Simulation summary

According to DFT-PBEsol, tetragonal PtTiSr2O6 [P4/mbm] has a calculated electronic band gap of 0.6 eV.
According to r2SCANh, LiHg2TlS4 [I-42m] has a calculated electronic band gap of 1.3 eV.
According to DFT-PBEsol, orthorhombic Ga2AlN2P [Imm2] has a lowest Γ-point phonon frequency excluding acoustic modes (imaginary reported as negative) of 149.4 cm^-1.
According to DFT (r2SCAN), orthorhombic ZnLi2GeS4 [Aem2] (remark: doubtful: it includes the strain energy of another functional's geometry) has a total energy with respect to the I-4-ordered phase of 9.810 meV/atom.
At the SevenNet-0 (machine-learned potential) level, monoclinic Cu4Ag3Ru [P2/m] shows a lowest Γ-point phonon frequency excluding acoustic modes (imaginary reported as negative) of 41.12 cm^-1.
In experiments on unstrained PbTe (Fm-3m), the volume is 33.73 Å³/atom (diffraction). At the SCAN level, hexagonal PbTe [P6_3/mmc] (-1% [0001] uniaxial strain) shows a volume of 35 Å3/atom.
At the DFT-PBEsol level, monoclinic VTaSi6C8 [Pm] (-3% [100] uniaxial strain) shows a volume of 11 Å3/atom.
According to rSCAN, orthorhombic GeSi5 [C222] (+3% (001) biaxial strain) (remark: doubtful: the gap is so narrow that the bands may be inverted) has an electron band mass of 0.27 m0.
According to hybrid DFT (HSE06), rhombohedral Sn2Ru3Nb2 [R3m] (strained +2.25% in shear between [1-100] and [11-20]) has a calculated direct gap E_g,dir of 1.319 eV, an E_strain of 1.888 meV/atom and a shear component of the stress tensor of 2.370 GPa.
At the vdW-DF3-opt2 level, Sc2TiCu [P4/mmm] (-1% uniaxial strain along [001]) shows a volume of 18 Å3/atom.
At the PET-OMat-S (machine-learned potential) level, monoclinic BiPt16P [C2/m] shows a G_Hill of 28.67 GPa, a Hill Young's modulus E_H of 81.86 GPa, an isotropic Poisson ratio (VRH) of 0.428, a polycrystalline longitudinal sound velocity of 3.448 km s⁻¹, a polycrystalline transverse sound velocity of 1.226 km s⁻¹ and a Debye temperature (elastic) of 163.7 K.
At the DFT (r2SCAN) level, monoclinic Ta7ZrC4 [Pm] shows a formation enthalpy of -0.7 eV per atom.
At the hybrid DFT (HSE06) level, tetragonal Al5Ir2Nb [I4/mmm] shows a calculated electronic band gap of 0.0 eV.
At the HSE06+D3 level, C6H4F8N2O6 [P-1] (at 1 GPa) shows a distance from H to its farthest first-shell neighbor of 1.091 Å and a change in cell volume of -6.794 %.
At the r2SCAN+D3(BJ) level, HfTiSnS6 [R-3] (+1.5% uniaxial strain along [11-20]) shows an E_strain of 1.667 meV/atom and an applied uniaxial stress (σ > 0 for tension) of 1.730 GPa.
According to GW (G0W0@HSE06), monoclinic PbS3 [P2_1/m] (under 1.5 GPa) (remark: doubtful) has an absorption edge at α = 10 μm⁻¹ of 1.538 eV, a R at 589 nm of 41.79 %, a RI at 589 nm of 3.960, an extinction coefficient at 589 nm of 1.615, a RI at 193 nm of 1.773 and an extinction coefficient at 193 nm of 1.812.